Computed values

PET-MAD-S 1.6 (machine-learned potential) predicts that ordered PbSe0.5Te0.5 [Pm] has a volume per atom of 32 A^3/atom.

In the lab, TlBe2BO3F2 (R32) shows a volume of 12.60 Å³/atom (293 K, diffraction). DFT-PBE gives TlBe2BO3F2 [R32] a volume per atom of 13 A^3/atom.

Measurements on Bi2SeO5 (Aem2) find a volume of 15.91 Å³/atom (293 K, diffraction). rev-vdW-DF2 predicts that α-Bi2SeO5 [Aem2] has a volume per atom of 16 A^3/atom.

MACE-MPA-0 (machine-learned potential) predicts that Fe3Co2Mn [P-3m1] has a volume per atom of 12 A^3/atom.

When GaN (P63mc) is measured, the volume is 11.52 Å³/atom (diffraction). PBEsol+D3(BJ) gives GaN a volume per atom of 11 A^3/atom.

When unstrained AgCl (Fm-3m) is measured, the volume is 21.33 Å³/atom (diffraction). GFN1-xTB (tight binding) gives AgCl [F-43m] (+2% uniaxial strain along [110]) a volume per atom of 28 A^3/atom.

MACE-MPA-0 (machine-learned potential) gives ordered LiTa0.5Nb0.5O3 [R-3] (+1.6% uniaxial deformation along [0001]) a volume per atom of 11 A^3/atom.

Measurements on PbTiO3 (P4mm) at ambient pressure find a volume of 12.67 Å³/atom (158 K, diffraction). DFT-r2SCAN gives tetragonal PbTiO3 [P4mm] (under an applied pressure of 8 GPa) a volume per atom of 12 A^3/atom.

r²SCAN+rVV10 predicts that Ga2B2N3As [Pmm2] (under an applied pressure of 3 GPa) has a volume per atom of 13 A^3/atom.

PBE+D3(BJ) gives NiCdO4 [Amm2] (at 15 GPa) a volume per atom of 10 A^3/atom.

DFT-PBE gives ordered In0.5Al0.5N [P3m1] a volume per atom of 13 A^3/atom.

As measured, PdBr2 (C2/c) has a volume of 27.39 Å³/atom (diffraction). DFT (LDA) gives PdBr2 [C2/c] a volume per atom of 25 A^3/atom.